Computed values

## PbSnGe2Si8 (P1), (010) plane strained biaxially by +2.4%
MN15 results
calculated Eg (direct): 1.980 eV

## rock-salt magnesium selenide (Fm-3m)
DFT-HSE06 results
calculated Eg (direct): 3.602 eV
experiment: MgSe (zincblende, F-43m): band gap 4.0 eV

## Al4PAs2Sb (P-42m), uniaxially strained by +1.2% along [110]
DFT-HSE06 results
calculated Eg (direct): 1.220 eV

## HfPb2OS3 (Immm)
AM05 results
calculated Eg (direct): 1.262 eV

## B4P3Sb (P3m1)
BEEF-vdW results
remark: doubtful: the gap is so narrow that the bands may be crossed or inverted
calculated Eg (direct): 1.131 eV

## MgO (magnesium oxide), under +4.5% shear between [001] and [110]
DFT-r2SCAN results
calculated Eg (direct): 5.491 eV
experiment: unstrained MgO (Fm-3m): band gap 7.7 eV (direct, optical)

## Be4RbAs3 (P4/mmm), with the lattice vectors of KBe4As3
PBEsol0 results
calculated Eg (direct): 2.067 eV

## Al2Ga2ScN5 (R3m), (0001) plane strained biaxially by -1%
evGW0@r2SCAN results
calculated Eg (direct): 4.013 eV

## Pb3Hg2SeTe4 (R-3m)
PBEsol0 results
calculated Eg (direct): 1.144 eV

## Au2ScLuO6 (P2/m), with the lattice vectors of ScGaAu2O6
AM05 results
calculated Eg (direct): 0.908 eV

## Ga7P3As2Sb2 (R3m), under +2.4% shear between [11-20] and [0001]
DFT-HSE06 results
calculated Eg (direct): 0.311 eV
energy relative to the unstrained structure: 1.716 meV atom⁻¹
shearing stress (τ): 0.978 GPa

## KTe (dipotassium ditelluride) (Pbam), (001) plane strained biaxially by -1.6%
DFT-HSE06 results
calculated Eg (direct): 1.681 eV

## YFrSe2 (R-3m), uniaxially strained by -1.6% along [11-20]
DFT-PBEsol results
calculated Eg (direct): 1.962 eV

## BaP2O6 (barium metaphosphate) (P-31m)
DFT-PBEsol results
calculated Eg (direct): 5.422 eV

## MgCu2SiS4 (Pmn21), -2.4% biaxial strain in the (010) plane
DFT-HSE06 results
calculated Eg (direct): 3.244 eV
experiment: unstrained MgCu2SiS4 (Pmn21): band gap 3.2 eV (powder, UV/Vis/NIR diffuse reflectance)

## RbHS (rubidium hydrosulfide) (P21/m), +1.5% biaxial strain parallel to (010), zero out-of-plane strain
DFT (LDA) results
calculated Eg (direct): 2.877 eV

## Al2InAsSb2 (P3m1), with the lattice vectors of InGa2AsSb2
GW (G0W0@r2SCAN) results
calculated Eg (direct): 0.646 eV

## ZnMg4S2Se3 (Imm2), (001) plane strained biaxially by -1.5%
r2SCAN+D4 results
calculated Eg (direct): 3.239 eV

## Rb6OTe2 (P-3m1)
DFT-HSE06 results
calculated Eg (direct): 2.435 eV

## Bi2Au2RbCs3 (Pm)
PBEsol+D3(BJ) results
remark: doubtful: it relaxed to a cell whose proportions differ from the given one's by over 8%
calculated Eg (direct): 1.055 eV

## Li2BeSiSe4 (I-4)
r2SCAN+D3(BJ) results
calculated Eg (direct): 3.138 eV

## SnLi2I4 (C2/m)
HISS+SOC results
calculated Eg (direct): 3.228 eV

## Mo2BaO4 (I41/amd), with the lattice vectors of CaMo2O4
DFT-HSE06 results
calculated Eg (direct): 1.721 eV
largest single-site spin moment (m_max): 1.671 Bohr magnetons

## C2BrNO (P-1), external pressure of 3 GPa
HSE06+D3 results
calculated Eg (direct): 3.883 eV